Simulation summary

formula; space group; case; functional; remark; result; experimental value
AlPO4; I-4, #82; -1% isotropic strain within the (001) plane; r2SCAN+D4; -; calculated VBM–CBM gap 6.55 eV; unstrained AlPO4 (phase not stated): optical gap 8.1 eV
TiSnS4; -; sheet; HSE06; -; calculated VBM–CBM gap 0.87 eV; -
zinc-blende CdS; F-43m, #216; P = 8 GPa; PBEsol; without LO-TO splitting; highest-frequency Γ mode without LO–TO splitting 279 cm-1; CdS (F-43m): highest zone-centre phonon 246 cm⁻¹ (film, 4.1 nm, 100 K, in situ resonant Raman)
MgTiO3; P4mm, #99; -; PBE; doubtful; electron band mass 1.06 m_0; -
ScInAl2O6; R3, #146; [0001] axis strained uniaxially by -4.5%; PBE; -; "unit-cell edge length a 5.196 angstrom; length of lattice vector c 12.83 angstrom; density 5.144 g/cm³; average nearest-neighbour interatomic distance 1.934 angstrom; minimum distance from Al to its nearest neighbors 1.887 angstrom; maximum distance from Al to its first-shell neighbors 1.974 angstrom"; -
10H-ZnS; -; [11-20] axis strained uniaxially by +3%; PBEsol; -; mean lateral strain ε_lat -0.913 %; -
Ti5S7Se3; P3m1; -; PBE+D3(BJ); -; V/N 18.7 Å³ per atom; -
Ga3PAs2; P3m1, #156; sheared by +2.25% between the [1-100] and [0001] axes; PBEsol; -; "ΔE vs. the undeformed cell 1.446 meV/atom; shear stress 0.946 GPa"; -
CuHFCl; R3m; +2% biaxial strain in the (0001) plane; PBE+D3(BJ); doubtful; harmonic average of the effective mass of holes over crystal directions 0.876 m_0; -
HfSnS4; -; sheet, lattice fixed to that of TiSnS4; HSEsol; -; electron affinity (EA) 6.04 eV; -
W4SeTe7; Pm, #6; -; PBE+D3(BJ); -; V/N 24.2 Å³ per atom; -
AgYSTe; R3m; -; PBEsol; -; "density 6.260 g/cm³; average nearest-neighbour interatomic distance 2.794 angstrom; unit-cell edge length a 4.157 angstrom; length of lattice vector c 18.95 angstrom; average Y-site bond length (6 nearest neighbors) 2.894 angstrom"; -
TiCoNi2Al4; Pm, #6; -; revPBE; doubtful: it includes the strain energy of another functional's geometry; ΔE_f -0.28 eV/atom; -
SrPd2As2; I4/mmm, #139; +2% isotropic strain within the (001) plane; PET-OMat-S (machine-learned potential); -; V/N 20.8 Å³ per atom; -
TiSn2Si3O12; P2, #3; +2% isotropic strain within the (100) plane; PBEsol; -; electron band mass 0.90 m_0; -
TaMo; R-3m, #166; +4.5% isotropic strain within the (0001) plane; rev-vdW-DF2; -; "DOS near E_F (about ±0.2 eV) 0.844 states/eV per atom; ΔE vs. the undeformed cell 67.43 meV/atom; half-trace of the in-plane stress tensor (compression negative) 14.42 GPa"; -